First-principles data

According to rev-vdW-DF2, Ag2ZnGeTe4 (space group I-42m) has a mean atomic volume of 32 Å³ per atom.

At the SevenNet-0 (machine-learned potential) level, MoPt3 (space group I4/mmm) shows a mean atomic volume of 16 Å³ per atom.

According to r²SCAN+SOC, Ga3Al2N3P2 (space group R3m, no. 160) has a mean atomic volume of 14 Å³ per atom.

According to MS1, hafnium titanium silicide (HfTi2Si6) (space group C222, no. 21) has a mean atomic volume of 15 Å³ per atom.

According to PET-OMAD-S (machine-learned potential), La3YS6 (space group P3m1) has a mean atomic volume of 25 Å³ per atom.

As measured, NaH2N (Fddd) has a volume of 11.79 Å³/atom (diffraction). At the HSE06+D3(BJ) level, NaH2N (space group P-421m) shows a mean atomic volume of 9 Å³ per atom.

According to DFT (r2SCAN), zirconium palladium oxide (ZrPd2O6) (space group P-31m, no. 162) (-0.5% strain applied along the [1-100] axis) has a mean atomic volume of 11 Å³ per atom.

At the SevenNet-0 (machine-learned potential) level, MgHfIrZn (space group F-43m) shows a mean atomic volume of 17 Å³ per atom.

At the PET-OMAD-S (machine-learned potential) level, the Li-Pd-In compound Li2PdIn (space group F-43m, no. 216) shows a mean atomic volume of 16 Å³ per atom.

According to PET-OMAD-S (machine-learned potential), tin silicide (SnSi3) (space group P3m1, no. 156) (under 4 GPa pressure) has a mean atomic volume of 22 Å³ per atom.

According to DFT (r2SCAN), SrCuSi (space group P63/mmc) has a mean atomic volume of 23 Å³ per atom.

At the DFT (LDA) level, Ga4AlN2As3 (space group R3m, no. 160) shows a mean atomic volume of 17 Å³ per atom.